We ran GGA-PBEsol on Zr$_3$Cu$_3$PdSi$_2$ [P$\bar{6}$2m] and found that its volume per atom is 15.6 Å³ per atom.

In experiments on MgSiO3 (R-3), the volume is 8.75 Å³/atom (diffraction). We ran GGA-PBEsol on akimotoite (MgSiO$_3$) and found that its volume per atom is 8.8 Å³ per atom.

When SnSi$_3$Ge$_4$ [Amm2] is calculated with MACE-MPA-0 (machine-learned potential), the volume per atom is 19.0 Å³ per atom.

Experiment gives TiO2 (P21/c) a volume of 8.68 Å³/atom (diffraction). We ran PET-MAD-S 1.6 (machine-learned potential) on baddeleyite TiO$_2$ and found that its volume per atom is 9.8 Å³ per atom.

As measured, PtSe2 (P-3m1) has a volume of 20.18 Å³/atom (diffraction). When CdI2-type PtSe$_2$ is calculated with PBE+D3(BJ), the volume per atom is 19.8 Å³ per atom.

When Li$_4$Ta$_3$NbO$_{12}$ [R3] is calculated with r²SCAN, the volume per atom is 10.5 Å³ per atom.

We ran GGA-PBE on SmPtSi$_3$ [I4mm] and found that its volume per atom is 18.0 Å³ per atom.

We ran PET-OMat-S (machine-learned potential) on Hg$_2$PBr [R3m] and found that its volume per atom is 31.6 Å³ per atom.

When LiScTeSe [R3m] is calculated with GGA-PBEsol, the volume per atom is 28.2 Å³ per atom.

When YSc$_2$In$_2$N$_5$ [Imm2] is calculated with PET-OMAD-S+D3(BJ) (machine-learned potential), the volume per atom is 12.0 Å³ per atom.

We ran r²SCAN on Sr2CaAsBr3 [P4/mmm] and found that its volume per atom is 33.4 Å³ per atom.

When SnGeO$_4$ [P2$_1$/c] is calculated with rigid-ion Morse (force field), the volume per atom is 10.6 Å³ per atom.

In the lab, YB4 (P4/mbm) shows a volume of 10.16 Å³/atom (diffraction). We ran LDA on YB$_4$ [P4/mbm] and found that its volume per atom is 9.8 Å³ per atom.

When Ca$_2$TiSnO$_6$ [I4/m] is calculated with GGA-PBE, the volume per atom is 12.2 Å³ per atom.

We ran GGA-PBE on PbAs$_2$O$_6$ [P$\bar{3}$1m] and found that its volume per atom is 13.3 Å³ per atom.

We ran MACE-MPA-0 (machine-learned potential) on Au5Ag [C2/m] and found that its volume per atom is 18.0 Å³ per atom.

When CuTiCrS4 [Imma] is calculated with GGA-PBEsol, the volume per atom is 16.8 Å³ per atom.

We ran PET-OMAD-S+D3(BJ) (machine-learned potential) on Na3VO4 [I-42m] and found that its volume per atom is 14.4 Å³ per atom.

Experimentally, SrNbO3 (Pnma) has a volume of 13.07 Å³/atom (diffraction). When cubic SrNbO$_3$ is calculated with r²SCAN, the volume per atom is 13.2 Å³ per atom.

When Zr$_5$ScVTe$_2$ [Amm2] is calculated with r²SCAN, the volume per atom is 21.8 Å³ per atom.

When antifluorite Mg2Ge [Fm-3m] is calculated with WC, the volume per atom is 21.8 Å³ per atom.

We ran SevenNet-0 (machine-learned potential) on LiInTaNbN$_4$ [F222] and found that its volume per atom is 11.0 Å³ per atom.

When ScInAl$_2$O$_6$ [R3] is calculated with GGA-PBE, the volume per atom is 10.3 Å³ per atom.

When Mg4Cd4S4TeSe3 [Imm2] is calculated with PET-OMAD-S (machine-learned potential), the volume per atom is 26.0 Å³ per atom.

When CoNiSi$_4$ [Pmmn] is calculated with PET-OMat-S (machine-learned potential), the volume per atom is 12.9 Å³ per atom.

We ran GGA-PBEsol on Pb$_5$S$_3$Te$_2$ [R$\bar{3}$m] and found that its volume per atom is 28.5 Å³ per atom.

We ran PET-OMat-S (machine-learned potential) on InGaP$_2$ [P3m1] and found that its volume per atom is 23.6 Å³ per atom.

When NiSi (Pnma) is measured, the volume is 12.10 Å³/atom (diffraction). We ran GGA-PBEsol on B20 NiSi [P2$_1$3] and found that its volume per atom is 11.2 Å³ per atom.

Experiment gives CaWO4 (I41/a) a volume of 13.03 Å³/atom (diffraction). When CaWO4 [I41/a] is calculated with PET-MAD-S 1.6 (machine-learned potential), the volume per atom is 13.0 Å³ per atom.

When ScInAl2N4 [P3m1] is calculated with r2SCAN+D3(BJ), the volume per atom is 12.5 Å³ per atom.

When SiGe [Pmma] is calculated with LDA, the volume per atom is 21.1 Å³ per atom.

When Al8As3PBi4 [R3m] is calculated with PET-MAD-S 1.6 (machine-learned potential), the volume per atom is 27.0 Å³ per atom.